| Compound | Symmetry | Case | lab value | Theory | Computed direct band gap [eV] |
|---|---|---|---|---|---|
| 4H-SiC | P63mc | (10-10) surface, 10.7 Å film, hydrogen-capped | bulk SiC (cubic, F-43m): smallest direct gap 6.0 eV (300 K) | HSE06@PBE | 3.585 |
| O$_6$Ta$_2$Zn | C2 | - | O6Ta2Zn (Pbcn): band gap 4.36 eV | HSE06@PBE | 6.026 |
| PbTe | P63/mmc | (010) surface, 11.6 Å film | bulk PbTe (rocksalt, Fm-3m): smallest direct gap 0.32 eV (300 K, direct) | hybrid DFT (HSE06) | 0.788 |
| Ga$_2$S$_3$(11$\bar{2}$0) surface | R$\bar{3}$c | 12.4-Å-thick slab | bulk Ga2S3 (Cc): band gap 3.4 eV | HSE06@PBE | 2.113 |
| c-Si | - | - | smallest direct gap 3.4 eV (300 K) | PBE0@PBE | 3.933 |
| BN | F-43m | (110) surface, 5.1 Å film | BN (hexagonal (layered), P63/mmc): smallest direct gap 6.42 eV (film, 300 K, photocurrent excitation spectroscopy) | PBE0@PBE | 5.690 |
| Br$_2$ClCsGe | Cm | - | - | HSE06@PBE | 1.901 |
| HfSnS2Se2 | Pm | sheet, 1 layer | - | hybrid DFT (HSE06) | 1.085 |
| AlN | - | (11$\bar{2}$0)-oriented slab, thickness ≈ 8 Å, In substituted for the outermost Al | - | PBE0@PBE | 2.681 |
| Ga4AlP5 | Imm2 | (100) surface, 5.8 Å film | - | DFT (PBEsol) | 0.750 |
| AlGaO$_3$(11$\bar{2}$0) surface | R$\bar{3}$ | 9.8-Å-thick slab | AlGaO3 (alloy, R-3c): band gap 6.45 eV (film, XPS energy-loss onset) | DFT (PBE) | 2.314 |
| MgTiO3 | - | (0001) film, about 9 Å thick, with Ge for the outermost Ti | - | hybrid DFT (HSE06) | 5.118 |